Simulation summary

| Formula | Symmetry | Case | Theory | Remark | Result | experiment |
|---|---|---|---|---|---|---|
| Sr2FeTaO6 | #225 | - | HSE06 | - | largest spin moment on one atom 4.238 μB | - |
| BaLa2FeO6 | R-3 | on the lattice of BaSc2FeO6 | r²SCAN | - | largest spin moment on one atom 1.821 μB | - |
| IrCr2AsO8 | #65 | - | HSE06 | doubtful | largest spin moment on one atom 2.776 μB | - |
| Fe7Pb7F34 | #12 | - | PBEsol+SOC | not the ground state | largest spin moment on one atom 4.132 μB; largest orbital moment on one atom, in size 0.102 μB | - |
| CuAs2O6 | P-1 | -0.8% uniaxial strain along [010] | r2SCAN+D3(BJ) | - | largest spin moment on one atom 0.641 μB; energy relative to the unstrained cell 0.448 meV/atom; uniaxial stress, positive in tension -1.105 GPa | - |
| PbMoF6 | P312 | +3% uniaxial strain along [0001], other dimensions held | PBEsol | - | largest spin moment on one atom 1.644 μB; energy relative to the unstrained cell 2.005 meV/atom; uniaxial stress, positive in tension 1.813 GPa | - |
| Mn4HgO5 | #87 | ferromagnetic | HSE06 | - | largest spin moment on one atom 4.539 μB | - |
| CsVAs2O7 | #5 | ε_biax = +3% in the (010) plane | CAM-B3LYP | - | largest spin moment on one atom 1.864 μB | - |
| BiTiF6 | #148 | - | HSE06 | - | largest spin moment on one atom 0.908 μB | - |
| spinel Ni2GeO4 | - | at 5 GPa | HSE06 | - | largest spin moment on one atom 1.706 μB; median energy of the optical transitions 11.61 eV | Ni2GeO4 (cubic, Fd-3m) at ambient pressure: ordered moment 2.2 μB (for Ni, 4.2 K) |
| BaCrF6 | #166 | AFM, alternating (0001) planes | r²SCAN | - | largest spin moment on one atom 1.995 μB; energy relative to the ferromagnetic start 39.29 meV per Cr atom | - |
| Cu2NiO2 | #15 | ↑↑↓↓ spin order | r²SCAN | - | largest spin moment on one atom 1.520 μB; energy relative to the parallel start 7.227 meV per Ni atom | - |
| Bi2RuFeO6 | P4/mmm | - | HSE12s | - | largest spin moment on one atom 4.311 μB | - |
| Mg2IrO4 | #10 | - | HSE06 | - | largest spin moment on one atom 0.512 μB | - |
| NiC2O4 | #14 | - | MS-PBEl | - | largest spin moment on one atom 1.690 μB | - |
| SrCu3Ge4O12 | Im-3 | +1% biaxial strain in the (001) plane | r²SCAN | - | largest spin moment on one atom 0.664 μB; energy relative to the unstrained cell 2.436 meV/atom; mean in-plane stress, positive in tension 4.442 GPa | - |
| MgLa2FeO6 | C2/m | - | HSE06 | - | largest spin moment on one atom 1.962 μB | - |
| Na2InNiF8 | #10 | - | HSE06 | - | largest spin moment on one atom 0.910 μB | - |
| EuNiSi3 | #107 | at the lattice parameters of EuNiGe3 | PBEsol | - | largest spin moment on one atom 6.452 μB | - |
| KMn4As3 | #123 | - | HSE06 | - | largest spin moment on one atom 4.406 μB | - |
| MnRh3Ga2 | #164 | ↑↑↓↓ spin order | PBEsol | - | largest spin moment on one atom 3.574 μB; density of states within about 0.4 eV of the Fermi level 0.390 states/eV per atom | - |
| MoClI3 | #186 | - | PBEsol+SOC | - | largest spin moment on one atom 1.475 μB; largest orbital moment on one atom, in size 0.074 μB | - |
| post-spinel CaV2O4 | - | - | MS-PBEl | - | largest spin moment on one atom 1.909 μB | ordered moment 1.06 μB (CaFe2O4 type, powder, for V, 4.2 K, neutron diffraction) |
| RbMnBi | #129 | - | PBEsol+SOC | - | largest spin moment on one atom 3.933 μB; largest orbital moment on one atom, in size 0.105 μB | ordered moment 4.24 μB (for Mn, at 4.2 K, by neutron diffraction, on a powder) |
| zircon GdVO4 | - | biaxially strained by +1.5% in the (100) plane, cell otherwise fixed | PBEsol | - | largest spin moment on one atom 6.787 μB; energy relative to the unstrained cell 5.807 meV/atom; mean in-plane stress, positive in tension 4.849 GPa | - |
| CuTa2O6 | #136 | ε_[110] = -4.5%, uniaxial | PBEsol | doubtful: the cell isn't fully relaxed | largest spin moment on one atom 0.689 μB; energy relative to the unstrained cell 19.10 meV/atom; uniaxial stress, positive in tension -12.32 GPa | - |
| V2TeSe6 | #12 | - | HSE06 | - | largest spin moment on one atom 1.707 μB | - |
| Y2MnZrS6 | #146 | FM configuration | r²SCAN | - | largest spin moment on one atom 4.308 μB | - |
| C12H36Cl12O6S6Tc3 | #2 | - | r²SCAN | - | largest spin moment on one atom 2.241 μB | - |
| CoPtPdCu | #216 | - | r²SCAN | - | largest spin moment on one atom 2.310 μB | - |
| FeSbO4 | #109 | ε_biax = +2.4% in the (001) plane | AM05+U | - | largest spin moment on one atom 4.250 μB | - |
| PbMn4Se2Te3 | I-4m2 | on the lattice of PbCd4Se2Te3 | AM05 | - | largest spin moment on one atom 4.803 μB | - |